γ-GaSe, +2.4% uniaxial strain along [1-100], other dimensions held by HSE06+D3 → calculated smallest direct gap 1.629 eV, energy relative to the unstrained cell 3.735 meV/atom, uniaxial stress, positive in tension 2.173 GPa [lab value: unstrained GaSe (R3m): band gap = 2.0 eV]
ZnCd4Se5 [I-4] by GW (G₀W₀@PBE) → calculated smallest direct gap 1.502 eV
GaAlAs2 [P-4m2], +1.8% shear strain between [100] and [001] by GGA-PBEsol → calculated smallest direct gap 0.991 eV
C6H8O2 [C2/c], at 2 GPa by r2SCAN+rVV10 → calculated smallest direct gap 2.757 eV
CdMg5S6 [P3m1] by HSEsol → calculated smallest direct gap 3.323 eV
Zn3N2 [Fmmm], -3.6% uniaxial strain along [001] by HSE06 (remark: doubtful) → calculated smallest direct gap 0.956 eV [lab value: Zn3N2 (Ia-3): band gap = 0.99 eV (film, optical gaps extrapolated to remove the Moss-Burstein shift)]
HfZr3Se12 [Cm], +3% uniaxial strain along [010] by LDA → calculated smallest direct gap 0.777 eV
HgPb4SSe4 [I4/m] by HSE06 → calculated smallest direct gap 1.328 eV
KScIn2Br6 [R3], at 6 GPa by GW (G₀W₀@PBEsol) → calculated smallest direct gap 3.939 eV
CuBSSe [Cc], +1.6% biaxial strain in the (100) plane by mBJ → calculated smallest direct gap 1.954 eV
SnClI [Pnma] by DD-RSH-CAM → calculated smallest direct gap 3.393 eV
PbSnS3 [Cmcm] by r²SCAN → calculated smallest direct gap 1.235 eV [lab value: PbSnS3 (orthorhombic, Pnma): band gap = 1.05 eV]
RbCsAg2Te2 [P-3m1] by B3PW91 → calculated smallest direct gap 1.694 eV
In2Al4P5Sb [P3m1], +1% biaxial strain in the (10-10) plane by vdW-DF-cx → calculated smallest direct gap 0.501 eV
Si2CP4 [Aea2], +3.6% shear strain between [010] and [100] by HSE06 → calculated smallest direct gap 1.240 eV, energy relative to the unstrained cell 0.639 meV/atom, shear stress 0.275 GPa
C16H6Cl2N4 [P21/c], at 3 GPa by rVV10 → calculated smallest direct gap 1.431 eV
CaH2 [Fm-3m], +0.5% biaxial strain in the (001) plane by HSE06 → calculated smallest direct gap 4.176 eV, energy relative to the unstrained cell 0.268 meV/atom, mean in-plane stress, positive in tension 0.551 GPa
Zn3SeTe2 [Cc] by GGA-PBEsol → calculated smallest direct gap 1.125 eV
orthorhombic Bi2Se3 [Pnma] by PBE0-1/3 → calculated smallest direct gap 2.636 eV [lab value: Bi2Se3 (tetradymite, R-3m): band gap = 0.27 eV (298 K)]
C6H4FNO [P21] by DD-PBE0 → calculated smallest direct gap 3.060 eV
Ga6As5Sb [P3m1] by HSE06 → calculated smallest direct gap 0.513 eV
Zn3S2Se [P63mc], at 6 GPa by GW (G₀W₀@r2SCAN) → calculated smallest direct gap 3.346 eV
CaGe3Te4 [Pm] by GW (G₀W₀@r2SCAN) → calculated smallest direct gap 0.829 eV, median energy of the optical transitions 2.378 eV
Na4BaAs2 [R-3m], +3% biaxial strain in the (10-10) plane, other dimensions held by GLLB-SC → calculated smallest direct gap 1.799 eV